PET-OMat-S (machine-learned potential) run on Th3P4-type trizirconium tetranitride finished: average volume per atom = 11.2 Å3/atom; vs experimental value: volume 10.94 Å³/atom (diffraction)